Computed values

Sr2Si5N8 [Pnma]
functional: an estimate of Ce³⁺'s light (PBEsol ΔSCF and a learned potential's force constants)
estimated Stokes shift of Ce³⁺: 0.39 eV
estimated width of each of Ce³⁺'s two emission bands at 300 K: 252 meV

Mg4FeO5 [I4/m]
functional: r2SCAN+U
density: 4.07 g/cm³
energy above competing phases: 8 meV/atom

Cd2Sn3O8 [P4332, #212]
functional: DFT-HSE06
calculated band gap: 3.1 eV

Ni4H3 [I4/mmm, #139]
functional: DFT-r2SCAN
remark: the magnetic order is undecided
largest atomic moment: 0.28 μB
magnetisation: 0.00 T
size of the spin polarisation at Fermi level: 0.00 %
lead of parallel spins over the best other order: -4 meV per magnetic atom